Calculated properties

## BaZn2AsSb (P4/nmm), (100) surface, 9.7 Å film
r²SCAN results
calculated band gap Eg: 0.00 eV

## orthorhombic InTi₂(010) slab (Cmcm), 14.4-Å-thick slab
MS-PBEl results
calculated band gap Eg: 0.00 eV

## Sc6PtCu5 (Cmmm), (010) surface, 6.8 Å film
HSE06 results
calculated band gap Eg: 0.00 eV

## tetragonal Ir₂Ti₂Y (I4/mmm)
HSE06 results
calculated band gap Eg: 0.00 eV

## WNb₂, (001)-oriented slab, ~10 Å thick, outermost Nb replaced by Mo
r²SCAN results
calculated band gap Eg: 0.00 eV

## hexagonal PbCuY(10-10) slab (P6₃mc), 3.9-Å-thick slab
HSE06 results
calculated band gap Eg: 0.00 eV

## MgSc4AgZn2 (R-3m)
HSE06 results
calculated band gap Eg: 0.00 eV

## tetragonal Ag₄RuY₅(110) slab (P4/mmm), 9.9-Å-thick slab
HSE06 results
calculated band gap Eg: 0.00 eV

## Mo2C, (11-20) film, about 10 Å thick
HSE06 results
calculated band gap Eg: 0.00 eV

## tetragonal Cd₃Mg₂Te₅(100) slab (I-4m2), 9.2-Å-thick slab
HSE06 results
calculated band gap Eg: 2.60 eV
measured: Cd0.6Mg0.4Te (alloy, F-43m): band gap 2.35 eV (film, 5 K)

## CaPtGa (P-6m2), (11-20) surface, 8.6 Å film
HISS results
calculated band gap Eg: 0.00 eV

## monoclinic Al₄GaIn₃As₈ (Pm)
evGW0@r2SCAN results
calculated band gap Eg: 1.53 eV

## hexagonal FeSc₆Se₂ (P-62m)
PBEsol+DMFT results
calculated band gap Eg: 0.00 eV

## monoclinic AuScBaTe₃(010) slab (P2₁/m), 13.0-Å-thick slab
LDA results
calculated band gap Eg: 0.91 eV

## monoclinic Sn₂Cu₂NiSb₂ (Cm)
SOGGA11 results
calculated band gap Eg: 0.00 eV

## trigonal NiPdCo₆(11-20) slab (P3m1), 6.3-Å-thick slab
BEEF-vdW results
calculated band gap Eg: 0.00 eV

## monoclinic InCdAgS₃(010) slab (Cm), 8.1-Å-thick slab
HSE06 results
calculated band gap Eg: 2.31 eV

## trigonal WCrCN(11-20) slab (P3m1), 4.2-Å-thick slab
HSE06 results
calculated band gap Eg: 0.00 eV

## monoclinic Pb₂SrO₂Cl₂ (C2/m), ultrathin sheet, 1 monolayer
r2SCAN+rVV10 results
calculated band gap Eg: 3.50 eV

## orthorhombic AlIn₂(010) slab (Fddd), 9.7-Å-thick slab
vdW-DF results
calculated band gap Eg: 0.00 eV

## monoclinic Ag₄SbSe₄ (C2/m)
PBEsol results
calculated band gap Eg: 0.00 eV

## TiZrSi, (001)-oriented slab, around 7 Å in thickness, indices relative to the ordered structure's axes
PBEsol results
calculated band gap Eg: 0.00 eV

## tetragonal CdCs₂GeTe₄ (I-42m)
HISS+SOC results
calculated band gap Eg: 1.52 eV

## orthorhombic Sc₄O(110) slab (Cmce), 8.4-Å-thick slab
HSE06 results
calculated band gap Eg: 0.00 eV